When CuSc4MnSe8 (R3m, rhombohedral) is calculated with PET-OMat-S (machine-learned potential) (remark: without LO-TO splitting), the highest zone-center phonon is 280 cm-1.
When C3H3IN2O3 (P21/m, monoclinic) is calculated with HSE06+D3(BJ) (remark: without LO-TO splitting), the highest zone-center phonon is 3214 cm-1.
We ran MACE-MPA-0 (machine-learned potential) on Ba2FeCoO6 (Fm-3m) (remark: without LO-TO splitting) and found that its highest zone-center phonon is 323 cm-1.
We ran MACE-MPA-0 (machine-learned potential) on CrZn6Ga6 (C2/m, monoclinic) (remark: without LO-TO splitting) and found that its highest zone-center phonon is 212 cm-1.
We ran vdW-DF3-opt2 on CO2 (Pbcn, orthorhombic) (at 8 GPa) (remark: without LO-TO splitting) and found that its highest zone-center phonon is 2379 cm-1. As measured, CO2 (alpha-CO2 (cubic), Pa-3) has a highest zone-centre phonon of 2344 cm⁻¹ (film, 65 K, infrared transmission spectroscopy).
We ran PBEsol on Cd2GeTe4 (I-42m) (remark: without LO-TO splitting) and found that its highest zone-center phonon is 228 cm-1.
We ran PET-OMat-S (machine-learned potential) on W3VCrN5 (R3m) (remark: not the ground state; without LO-TO splitting) and found that its highest zone-center phonon is 634 cm-1.
We ran MEAM (force field) on MnFeNi6 (P4/mmm, tetragonal) (remark: without LO-TO splitting) and found that its highest zone-center phonon is 309 cm-1.
When Ni2Co5Cu (Cmmm, orthorhombic) is calculated with LDA (remark: without LO-TO splitting), the highest zone-center phonon is 316 cm-1.
When LiTiIrSn (F-43m, cubic) is calculated with BLYP (remark: without LO-TO splitting), the highest zone-center phonon is 386 cm-1.
We ran PET-OMat-S (machine-learned potential) on NaRhS2 (P-3m1, trigonal) (remark: without LO-TO splitting) and found that its highest zone-center phonon is 317 cm-1.
We ran PET-MAD-S 1.6 (machine-learned potential) on CuGeNS (R3m, rhombohedral) (remark: without LO-TO splitting) and found that its highest zone-center phonon is 1077 cm-1.
When La3Rh2CdGa2 (Amm2, orthorhombic) is calculated with PET-OMAD-S (machine-learned potential) (remark: without LO-TO splitting), the highest zone-center phonon is 178 cm-1.
We ran SOGGA on CdInAsS (R3m) (remark: without LO-TO splitting) and found that its highest zone-center phonon is 274 cm-1.
When γ-ZrH (+0.8% biaxial strain in the (001) plane) is calculated with r²SCAN (remark: without LO-TO splitting), the highest zone-center phonon is 1311 cm-1.
We ran rVV10 on C31H16Br2N9 (P-1, triclinic) (at 3 GPa) (remark: doubtful: the cell isn't fully relaxed; without LO-TO splitting) and found that its highest zone-center phonon is 3238 cm-1.
When SrLaPSe (R3m) is calculated with PBEsol (remark: without LO-TO splitting), the highest zone-center phonon is 241 cm-1.
When Pb10SSeTe8 (C2/m) is calculated with PET-OMat-S (machine-learned potential) (remark: without LO-TO splitting), the highest zone-center phonon is 170 cm-1.
We ran PET-OMat-S (machine-learned potential) on Ta5Cr2 (R-3m, rhombohedral) (remark: without LO-TO splitting) and found that its highest zone-center phonon is 239 cm-1.
We ran PET-OMat-S (machine-learned potential) on Co5Cu (P2/m) (remark: without LO-TO splitting) and found that its highest zone-center phonon is 277 cm-1.
When Pb2MoWO8 (I-4, tetragonal) is calculated with PET-MAD-S 1.6 (machine-learned potential) (remark: without LO-TO splitting), the highest zone-center phonon is 907 cm-1.
When AgZnInSe3 (Cm, monoclinic) is calculated with PBEsol (remark: without LO-TO splitting), the highest zone-center phonon is 227 cm-1.
We ran PET-OMat-S (machine-learned potential) on ZrNiGa (P63/mmc, hexagonal) (remark: without LO-TO splitting) and found that its highest zone-center phonon is 249 cm-1.
When BaPbTi2O6 (Pmm2, orthorhombic) is calculated with r²SCAN (remark: without LO-TO splitting), the highest zone-center phonon is 781 cm-1.